First-principles data

compound & space group & system & functional & result & measured \\
\hline
(100) cubic Cs$_2$Sn$_2$Se$_3$ surface & No. 198 & - & r²SCAN+rVV10 & surface energy per unit area 0.18 J m⁻² & - \\
GaTi2SiN5 & P4/nmm & - & DFT-r2SCAN & volumetric mass density 4.61 g cm⁻³; energy relative to competing phases 369 meV/atom; cohesive energy 5.53 eV atom⁻¹ & - \\
tetragonal MnFe$_2$S$_4$ & No. 82 & - & DFT-r2SCAN & largest local moment 4.12 μB; magnetisation μ$_{0M}$ 0.39 T & - \\
O1-NiO$_2$ & No. 164 & - & r²SCAN+rVV10 & compression modulus 85 GPa & - \\
KAgF3 & Pnma & - & DFT-r2SCAN & largest local moment 0.45 μB; magnetisation μ$_{0M}$ 0.00 T; lowest energy among non-FM spin configurations, referenced to FM -31 meV per magnetic atom & ordered moment = 0.47 μB (orthorhombic distorted perovskite, for Ag, 2 K, powder neutron diffraction) \\
(10-2) monoclinic Li$_2$Ca$_2$NdYF$_{12}$ surface & No. 7 & - & DFT-r2SCAN & surface energy per unit area 0.67 J m⁻² & - \\
orthorhombic YIrO$_4$ & No. 29 & - & DFT-r2SCAN & V/N 12.3 Å^3/atom & - \\
monoclinic MgHfVN$_3$ & No. 12 & - & DFT-r2SCAN & magnetic moment 0.00 μ_B/atom & - \\
Co3NiAlSi3 & P1 & (110) surface, no spin & DFT-r2SCAN & surface energy per unit area 2.12 J m⁻² & - \\
rhombohedral NaSb$_2$Si$_2$O$_6$N & No. 155 & - & DFT-r2SCAN & formation energy per atom -1.93 eV atom⁻¹ & - \\
GaNbO3 & P-1 & - & DFT-r2SCAN & volumetric mass density 5.12 g cm⁻³; energy relative to competing phases 128 meV/atom; cohesive energy 5.81 eV atom⁻¹ & - \\
orthorhombic CoTi$_2$WN$_5$ & No. 67 & - & DFT-r2SCAN & V/N 12.9 Å^3/atom & - \\
orthorhombic Co$_3$RhSi$_2$ & No. 31 & - & DFT-r2SCAN & formation energy per atom -0.44 eV atom⁻¹ & - \\
hexagonal Sc$_2$Mn$_3$Si & No. 194 & - & DFT-r2SCAN & V/N 16.1 Å^3/atom & - \\
monoclinic CsTaS$_4$ & No. 8 & start: r²SCAN & GW (G0W0 from r²SCAN) & calculated energy band gap 2.91 eV & - \\
LaB3O6 & C2/c & no spin & DFT-r2SCAN & volumetric mass density 4.21 g cm⁻³; cohesive energy 6.90 eV atom⁻¹ & LaB3O6 (C2/c): density = 4.219 g/cm³ (single crystal, calculated from X-ray cell) \\